First-principles data

As measured, PbS (Fm-3m) has an ionisation energy of 5 eV (photoemission threshold). We ran DFT-PBE on a (001) slab of galena (lead sulfide) (12.1 Å film) and found that its ionisation energy is 4.51 eV. When a neutral silicon vacancy (V<sub>Si</sub>) (site 4 of 6) in Si<sub>6</sub>Ge<sub>5</sub>Sn [P3m1] (36-atom cell) is calculated with DFT-r2SCAN (remark: doubtful: the moment doesn't fit the electron count, so bands are partly filled on this k-mesh), the theoretical HOMO-LUMO gap is 0.000 eV. When Pb<sub>2</sub>MgMoO<sub>6</sub> (lead magnesium molybdenum oxide) [I4/m] is calculated with DFT-PBEsol, the volume is 12.4 Å³ per atom. When ordered SrZr<sub>0.75</sub>Ti<sub>0.25</sub>O<sub>3</sub> [Im-3m] is calculated with DFT-PBE, the enthalpy of formation is -3.22 eV atom⁻¹. We ran MACE-MPA-0 (machine-learned potential) on a neutral indium-on-aluminum antisite (In<sub>Al</sub>) (next to 3 As and 1 P) in ordered In<sub>0.6</sub>Al<sub>0.4</sub>P<sub>0.4</sub>As<sub>0.6</sub> [Cm] (30-atom cell, from the pure elements) and found that its defect formation energy is 0.52 eV. We ran DFT-r2SCAN on ordered AuBr<sub>0.5</sub>Cl<sub>0.5</sub> [I4<sub>1</sub>md] and found that its volume is 27.6 Å³ per atom. When CdCl2 (R-3m) is measured, the band gap is 6.4 eV (single crystal, near-normal-incidence reflectance). We ran PBEsol+D3(BJ) on CdCl2 [R-3m] and found that its theoretical smallest direct gap is 3.484 eV. When the (11-20) surface of In2GaSbAs2 [P3m1] (8.8 Å film) is calculated with HSEsol, the theoretical bandgap is 1.35 eV. When a neutral Si vacancy in SnSiO4 [I41/amd] (36-atom cell) is calculated with DFT-PBE, the cell spin magnetic moment is 4 μB and the maximum spin magnetic moment on a single atom is 0.696 μB. We ran DFT-PBEsol on a (100) slab of Co<sub>2</sub>Sb (cobalt antimonide) [P4/nmm] (5.6 Å film) and found that its magnetization M is 0.78 μB/atom. When a L10 NiFe(110) slab (3.5 Å film) is calculated with WC (remark: doubtful: it includes the strain energy of another functional's geometry), the surface energy per unit area is 2.68 J m⁻². When gallium replacing silicon (Ga<sub>Si</sub>) (site 1 of 7) in ordered Sn<sub>0.125</sub>Si<sub>0.875</sub> [P3m1] (1 in 28) is calculated with DFT-PBE, the DOS near E<sub>F</sub> (about ±0.4 eV) is 0.089 states/eV per atom. We ran PBEsol+U on a (100) slab of WTiO<sub>4</sub> (tungsten titanium oxide) [I-4m2] (7.9 Å film) and found that its work function is 3.88 eV. We ran DFT (LDA) on an In<sub>3</sub>PAsSb(100) slab [Imm2] (8.7 Å film) and found that its ionisation energy is 4.88 eV. We ran DFT-r2SCAN on BaPbSn<sub>2</sub>O<sub>6</sub> (barium lead tin oxide) [P4/mmm] and found that its a-axis lattice constant is 4.110 angstrom, its lattice constant c is 8.211 angstrom, its ρ<sub>calc</sub> is 8.116 g cm⁻³, its average nearest-neighbor distance is 2.219 angstrom and its average nearest-neighbor distance around Pb (CN = 12) is 2.895 angstrom. Measurements on SiO2 (P42/mnm) find an optical gap of 8.75 eV (single crystal, 290 K, optical absorption threshold). We ran revTPSS on alpha-cristobalite silica [P4<sub>1</sub>2<sub>1</sub>2] and found that its theoretical smallest direct gap is 5.931 eV. We ran DFT-PBE on In<sub>3</sub>P<sub>2</sub>As [P3m1] and found that its a-axis lattice constant is 4.269 angstrom and its lattice constant c is 10.46 angstrom. We ran LAK on AgInAsCl [P3m1] (remark: doubtful: it includes the strain energy of another functional's geometry) and found that its enthalpy of formation is -0.61 eV atom⁻¹. We ran DFT-PBE on an Al<sub>3</sub>B<sub>2</sub>P<sub>5</sub>(100) slab [Imm2] (3.6 Å film) and found that its EA is 4.20 eV. We ran rev-vdW-DF2 on Hg<sub>2</sub>TeO<sub>4</sub> [P2/c] (remark: doubtful: the gap is so narrow that the bands may be inverted) and found that its conduction-band effective mass is 0.20 mₑ. We ran GFN1-xTB (tight binding) on NbW3Se8 [Pmm2] and found that its incompressibility is 54 GPa. When CaCuP (calcium copper phosphide) [P6<sub>3</sub>/mmc] is calculated with DFT (LDA), the DOS near E<sub>F</sub> (about ±0.4 eV) is 0.200 states/eV per atom. We ran DFT-PBEsol on the (010) surface of Sb4Te5Se [Cm] (4.2 Å film) and found that its EA is 3.60 eV. We ran DFT-PBEsol on an ordered In<sub>0.25</sub>Al<sub>0.75</sub>As(010) slab [Cm] (6.1 Å film) and found that its EA is 4.98 eV.